PET-MAD-S 1.6 (machine-learned potential) run on PtSi in Fm-3m, No. 225, 12 GPa finished: V/N = 14.9 Å3/atom; vs lab value: PtSi (Pnma) at ambient pressure: volume 14.95 Å³/atom (diffraction)
LDA run on MnCoPd3Ni3 in P-4m2, No. 115 (remark: not the ground state) finished: V/N = 11.9 Å3/atom
GGA-PBEsol run on TiV2 in Fd-3m, No. 227, under uniaxial strain of -1.5% in the [111] direction finished: V/N = 14.4 Å3/atom
PET-MAD-S 1.6 (machine-learned potential) run on MgLaYO4 in I4mm, No. 107, 6 GPa finished: V/N = 12.2 Å3/atom